Computed values

formula, space group, system, functional, remark, result, experimental value
Sc2InAl2N5, I4/mmm, -1% uniaxial strain along [001], DFT (PBEsol), -, mean transverse strain 0.271 %, -
ordered Sn0.5Ge0.5S0.5Se0.5, Pmc21, -, PW91, -, hole mass (harmonic mean over directions) 0.324 m_e, -
Sr3HfTi2O9, P4/mmm, -, hybrid DFT (HSE06), -, calculated band gap 3.1 eV, -
stishovite (SiO2), P42/mnm, -, DFT (PBEsol), -, volume 8 Å³ per atom, volume 7.77 Å³/atom (diffraction)
TiVO4, P21/c, -, DFT (PBEsol), doubtful: it includes the strain energy of another functional's geometry, formation energy -2.8 eV per atom, -
CuAu-ordered GaSb0.5As0.5, P-4m2, "+2.25% biaxial strain in the (100) plane, other dimensions held", DFT (r2SCAN), -, mean distance to the nearest neighbour 2.562 Å; shortest distance from As to its first shell of neighbours 2.526 Å; longest distance from As to its first shell of neighbours 2.549 Å, -
HgGaSe2, -, two-dimensional (2D) nanosheet, LDA (VWN), -, density of states within about 0.2 eV of the Fermi level 0.538 states/eV per atom, -
TiCoSi, P-62m, -3% biaxial strain in the (0001) plane, DFT (PBEsol), -, volume 12 Å³ per atom, -
ordered PbHf0.5Ti0.5O3, P4mm, -, DFT (PBEsol), -, hole mass (harmonic mean over directions) 0.511 m_e; shear modulus (Hill average) 51.57 GPa; Young's modulus (Hill average) 136.7 GPa; elastic constant C11 266.7 GPa; elastic constant C12 92.08 GPa, -
cubic Co3O4, -, +1.5% biaxial strain in the (001) plane, DFT (PBE), doubtful, "energy relative to the unstrained cell 1.244 meV/atom; mean in-plane stress, positive in tension 1.705 GPa", -
beta-CuAlO2, -, +2% biaxial strain in the (010) plane, WC, -, calculated smallest direct gap 0.714 eV, -
ordered In0.6Ga0.4As, R3m, +1.6% biaxial strain in the (11-20) plane, DFT (r2SCAN), -, "energy relative to the unstrained cell 5.015 meV/atom; mean in-plane stress, positive in tension 1.937 GPa", -
TiPtS2Se2, P2/m, -, rev-vdW-DF2, -, volume 21 Å³ per atom, -
ordered Sc0.6In0.2Ga0.2N, I4mm, -, DFT (LDA), doubtful, hole mass (harmonic mean over directions) 0.474 m_e, -
PdNi3Sn4, Pm, -, PET-OMAD-S (machine-learned potential), -, volume 17 Å³ per atom, -
BaZnCO3F2, P63/m, -1.5% biaxial strain in the (10-10) plane, DFT (PBEsol), doubtful, hole mass (harmonic mean over directions) 6.974 m_e, -
cubic Cs3AlF6, -, +1% uniaxial strain along [110], DFT (PBEsol), -, lowest optical phonon at the zone centre (negative if imaginary) -49.30 cm⁻¹; mean electronic relative permittivity 2.331; long-wavelength refractive index (mean over directions) 1.527, -
cubic HgF2, -, -, HSE06+SOC, -, calculated band gap 2.5 eV, -
ordered Ge1.5Sn1.5N4, Cc, -, SevenNet-0 (machine-learned potential), -, elastic Debye temperature 420.9 K, -
Sn3Si5, R3m, +1.6% biaxial strain in the (0001) plane, DFT (LDA), -, strain normal to the (0001) plane -0.741 %, -
MgCd5S6, Cm, -, DFT (PBE), -, calculated band gap 1.4 eV, -
BiAlO3, R-3c, -, SevenNet-l3i5 (machine-learned potential), -, formation energy -2.1 eV per atom, -
SrSnO3, P63mc, -, MACE-MPA-0 (machine-learned potential), -, formation energy -2.2 eV per atom, -
BaTaO3, Pm-3m, -2% biaxial strain in the (001) plane, WC, -, density of states within about 0.2 eV of the Fermi level 0.221 states/eV per atom, -